WMoO6 [P4cc], -2.25% biaxial strain in the (001) plane, other dimensions held by PBEsol => calculated E_gap 0.9 eV
CuF₂ (copper fluoride), 2D sheet, strained +2.4% along both in-plane axes by PBEsol+U => calculated E_gap 2.8 eV
B1 PbSe by HSE06 => calculated Eg (direct) 0.650 eV [experiment: smallest direct gap = 0.29 eV (rocksalt, 300 K, direct)]
AgCuS (silver copper sulfide) [P4/nmm, tetragonal], (100) plane strained biaxially by +2.4% by PBEsol => E_strain 5.950 meV/atom, average in-plane stress (tensile positive) 2.592 GPa
AlGaB2N4 [Amm2], +2% uniaxial strain along [001] by PBEsol => average volume per atom 8 Å³/atom
ordered W₀.₅Mo₀.₅S₁.₅Se₀.₅ [Cm, monoclinic], (100) plane strained biaxially by +1.5% by GFN1-xTB (tight binding) (remark: doubtful: it relaxed to a cell whose proportions differ from the given one's by over 8%) => calculated Eg (direct) 1.510 eV
LaYLu2O6 [P-3m1] by PBE (remark: without LO-TO splitting) => ω_max(Γ) 579 cm-1
TaW intermetallic [P2/m, monoclinic], uniaxial strain ε = +1% along [100] by PET-MAD-S 1.6 (machine-learned potential) => E_strain 1.046 meV/atom, longitudinal stress in uniaxial tension (+) or compression (−) 1.952 GPa
NiRu₂Co intermetallic [P-6m2, hexagonal] by LDA => net spin moment 0.2 μB/atom
ordered MgSn₀.₅Ge₀.₅O₃ [R3, rhombohedral] by rigid-ion Morse (force field) => average volume per atom 10 Å³/atom
HfSeS [P-3m1] by PBE0@PBE => calculated E_gap 1.6 eV
AgCuAl [P3m1], at 9 GPa by EAM (force field) (remark: without LO-TO splitting) => ω_max(Γ) 293 cm-1
Cd5PbSe6 [P-3m1] by LDA => average volume per atom 23 Å³/atom
BiSbSe₃, 2D sheet, strained +2% along both in-plane axes by HSE06 (remark: doubtful) => conduction band minimum below the vacuum level 5.1 eV
HfSi5C6 [P3m1] by GFN1-xTB (tight binding) => average volume per atom 12 Å³/atom
TiNi [P4/nmm], +3% biaxial strain in the (001) plane by PET-OMAD-S (machine-learned potential) => average volume per atom 14 Å³/atom [experiment: unstrained TiNi (P21/m): volume = 13.68 Å³/atom (diffraction)]
Ba₃WS₆ (barium tungsten sulfide) [Fm-3m, cubic] by B3LYP => calculated E_gap 1.1 eV
Cs₂PbO₃ (cesium lead oxide) [Cmcm, orthorhombic], (001) plane strained biaxially by +2% by PBEsol => maximum first-shell bond length around lead 2.198 Å, (001) out-of-plane strain -0.886 %
ordered Mg₀.₆Zn₀.₄O [R-3m, rhombohedral] by HSEsol => calculated E_gap 4.6 eV
Sr₂TiFeO₆ (strontium titanium iron oxide) [Fm-3m, cubic], lattice fixed to that of Sr₂HfFeO₆ by r2SCAN (remark: doubtful) => electronic density of states near the Fermi level (within about 0.2 eV) 0.145 states/eV per atom, spin polarization near the Fermi level 99.77 %, maximum site-projected spin moment 3.491 Bohr magnetons
cubic CsCdCl₃ by PBE+D3 => average volume per atom 30 Å³/atom [experiment: volume = 28.12 Å³/atom (diffraction)]
ordered Cd₀.₅Hg₀.₅Te [P3m1, trigonal] by LDA => average volume per atom 33 Å³/atom
ordered In₀.₅Al₀.₅N [Cm, monoclinic], (100) plane strained biaxially by -1.2% by PBEsol => average volume per atom 13 Å³/atom
ZrMoO₄ (zirconium molybdenum oxide) [P2₁, monoclinic], uniaxial strain ε = +3% along [001] by PBEsol => lattice parameter along the a axis 5.019 Å, b-axis lattice constant 4.997 Å, lattice parameter c 5.384 Å, density 6.324 g/cc, mean nearest-neighbour distance 2.045 Å, minimum distance from Mo to its nearest neighbors 1.986 Å